First-principles data

[DFT-PBE] Ba3CdP2O [P4/mmm, #123]: D_calc = 4.330 g/cm3, mean distance to the closest neighbouring atom = 2.587 angstrom, unit-cell edge length a = 4.608 angstrom, lattice constant c = 10.88 angstrom, average distance from the Cd site to its 2 nearest neighbors = 2.402 angstrom
[PBE+D3(BJ)] MnVS4 [P-6m2]: D_calc = 4.081 g/cm3, mean distance to the closest neighbouring atom = 2.298 angstrom, unit-cell edge length a = 3.093 angstrom, lattice constant c = 11.50 angstrom, average distance from the Mn site to its 6 nearest neighbors = 2.270 angstrom
[DFT-PBE] open-framework elemental silicon (Si24) [Cmcm, #63]: D_calc = 2.122 g/cm3, mean distance to the closest neighbouring atom = 2.353 angstrom, unit-cell edge length a = 3.852 angstrom, unit-cell edge length b = 10.75 angstrom, lattice constant c = 12.74 angstrom, shortest distance between silicon and a neighbouring atom = 2.348 angstrom [experiment: density = 2.163 g/cm³ (Si24), a = 3.818, b = 10.692, c = 12.637 Å (powder X-ray diffraction, on the paper's own axes)]
[DFT-PBEsol] Sc5AlN6 [P2/m]: D_calc = 4.340 g/cm3, mean distance to the closest neighbouring atom = 2.184 angstrom, unit-cell edge length a = 5.406 angstrom, unit-cell edge length b = 3.116 angstrom, lattice constant c = 7.628 angstrom, angle between the a and c axes of the conventional cell = 90.31 deg
[DFT-PBEsol] Li2BiSbO6 [R3, #146]: D_calc = 6.650 g/cm3, mean distance to the closest neighbouring atom = 1.993 angstrom, unit-cell edge length a = 5.231 angstrom, lattice constant c = 13.93 angstrom, average distance from the Sb site to its 6 nearest neighbors = 2.004 angstrom
[DFT (LDA)] LaSbO4 (lanthanum orthoantimonate) [Cmc2_1, #36]: D_calc = 6.778 g/cm3, mean distance to the closest neighbouring atom = 2.028 angstrom, unit-cell edge length a = 3.947 angstrom, unit-cell edge length b = 14.54 angstrom, lattice constant c = 5.544 angstrom, average distance from the Sb site to its 6 nearest neighbors = 1.980 angstrom
[DFT-PBEsol] LaMnPS [P4/nmm]: D_calc = 5.943 g/cm3, mean distance to the closest neighbouring atom = 2.553 angstrom, unit-cell edge length a = 3.805 angstrom, lattice constant c = 9.913 angstrom, average distance from the Mn site to its 4 nearest neighbors = 2.300 angstrom
[DFT (LDA)] FeCdSb2S2 [Pm, #6]: D_calc = 6.673 g/cm3, mean distance to the closest neighbouring atom = 2.382 angstrom, unit-cell edge length a = 5.209 angstrom, unit-cell edge length b = 3.697 angstrom, lattice constant c = 6.154 angstrom, angle between the a and c axes of the conventional cell = 92.09 deg
[DFT-r2SCAN] WTiGe2Si2 [P4mm, #99]: D_calc = 8.236 g/cm3, mean distance to the closest neighbouring atom = 2.667 angstrom, unit-cell edge length a = 3.259 angstrom, lattice constant c = 8.222 angstrom, average distance from the Ti site to its 10 nearest neighbors = 2.709 angstrom
[DFT-PBE] rocksalt carborundum [Fm-3m, #225]: D_calc = 3.988 g/cm3, mean distance to the closest neighbouring atom = 2.029 angstrom, unit-cell edge length a = 4.057 angstrom, average distance from the Si site to its 6 nearest neighbors = 2.029 angstrom [experiment: SiC (6H, P63mc): density = 3210 kg/m³ (300 K)]
[DFT-PBE] Sr2MnCrO6 [P4/mmm, #123]: D_calc = 5.510 g/cm3, mean distance to the closest neighbouring atom = 2.077 angstrom, unit-cell edge length a = 3.835 angstrom, lattice constant c = 7.748 angstrom, average distance from the Cr site to its 6 nearest neighbors = 1.924 angstrom
[DFT-PBE] CaCu3Os4O12 [Im-3, #204]: D_calc = 9.177 g/cm3, mean distance to the closest neighbouring atom = 2.021 angstrom, unit-cell edge length a = 7.538 angstrom, average distance from the Os site to its 6 nearest neighbors = 2.008 angstrom
[DFT-PBE] K2TlRuF6 [Fm-3m, #225]: D_calc = 4.212 g/cm3, mean distance to the closest neighbouring atom = 2.326 angstrom, unit-cell edge length a = 9.224 angstrom, average distance from the Ru site to its 6 nearest neighbors = 2.017 angstrom
[DFT-PBEsol] Y3In2N5 [R-3m, #166]: D_calc = 6.917 g/cm3, mean distance to the closest neighbouring atom = 2.381 angstrom, unit-cell edge length a = 3.397 angstrom, lattice constant c = 40.81 angstrom, average distance from the Y site to its 6 nearest neighbors = 2.402 angstrom
[DFT-r2SCAN] ZrSi5Ge6 [Cm, #8]: D_calc = 4.359 g/cm3, mean distance to the closest neighbouring atom = 2.410 angstrom, unit-cell edge length a = 17.70 angstrom, unit-cell edge length b = 3.945 angstrom, lattice constant c = 7.636 angstrom, angle between the a and c axes of the conventional cell = 107.5 deg
[DFT-PBEsol] Ba3LaSi8 [Cmmm, #65]: D_calc = 4.558 g/cm3, mean distance to the closest neighbouring atom = 2.690 angstrom, unit-cell edge length a = 8.305 angstrom, unit-cell edge length b = 9.621 angstrom, lattice constant c = 7.073 angstrom, average distance from the La site to its 12 nearest neighbors = 3.354 angstrom
[DFT-PBE] Co (cobalt metal) [I4/mmm, #139]: D_calc = 8.864 g/cm3, mean distance to the closest neighbouring atom = 2.433 angstrom, unit-cell edge length a = 2.885 angstrom, lattice constant c = 2.653 angstrom, average distance from the Co site to its 14 nearest neighbors = 2.594 angstrom [experiment: Co (bct (tetragonally distorted bcc), I4/mmm): a = 2.87, c = 2.792 Å (pseudomorphic strained film on Fe(001), up to 15 A thick, quantitative LEED); Co (α): density = 8.9 g/cm³ (293 K)]
[DFT-PBEsol] TaNb3S8 [Cmmm, #65]: D_calc = 5.014 g/cm3, mean distance to the closest neighbouring atom = 2.407 angstrom, unit-cell edge length a = 8.478 angstrom, unit-cell edge length b = 8.489 angstrom, lattice constant c = 6.591 angstrom, average distance from the S site to its 3 nearest neighbors = 2.434 angstrom
[DFT-PBE] RbH2PO4 (rubidium dihydrogen orthophosphate) [P2_1/m, #11]: D_calc = 2.680 g/cm3, mean distance to the closest neighbouring atom = 1.464 angstrom, unit-cell edge length a = 4.936 angstrom, unit-cell edge length b = 6.255 angstrom, lattice constant c = 7.619 angstrom, angle between the a and c axes of the conventional cell = 106.0 deg [experiment: RbH2PO4 (I-42d): density = 2.805 g/cm³ (single crystal)]
[DFT-PBE] MgCo2O3 [Imm2, #44] (remark: not the ground state): D_calc = 4.424 g/cm3, mean distance to the closest neighbouring atom = 1.966 angstrom, unit-cell edge length a = 3.250 angstrom, unit-cell edge length b = 9.711 angstrom, lattice constant c = 4.523 angstrom, average distance from the Co site to its 4 nearest neighbors = 1.975 angstrom
[DFT-r2SCAN] HfSiO4 (hafnium(IV) silicate) [P321, #150]: D_calc = 3.745 g/cm3, mean distance to the closest neighbouring atom = 1.745 angstrom, unit-cell edge length a = 5.309 angstrom, lattice constant c = 9.830 angstrom, average distance from the Hf site to its 4 nearest neighbors = 1.930 angstrom [experiment: HfSiO4 (hafnon, zircon type, I41/amd): density = 7 g/cm³]
[DFT-PBEsol] Ca2SbNbTe6 [P-3m1]: D_calc = 5.231 g/cm3, mean distance to the closest neighbouring atom = 2.912 angstrom, unit-cell edge length a = 7.288 angstrom, lattice constant c = 7.318 angstrom, average distance from the Ca site to its 12 nearest neighbors = 3.759 angstrom
[DFT-PBEsol] BaSrZr2O6 [Pmm2, #25]: D_calc = 5.806 g/cm3, mean distance to the closest neighbouring atom = 2.209 angstrom, unit-cell edge length a = 4.155 angstrom, unit-cell edge length b = 8.303 angstrom, lattice constant c = 4.173 angstrom, average distance from the Zr site to its 6 nearest neighbors = 2.082 angstrom
[DFT-PBE] BaSrHfSnO6 [F-43m, #216]: D_calc = 7.139 g/cm3, mean distance to the closest neighbouring atom = 2.250 angstrom, unit-cell edge length a = 8.316 angstrom, average distance from the Sn site to its 6 nearest neighbors = 2.077 angstrom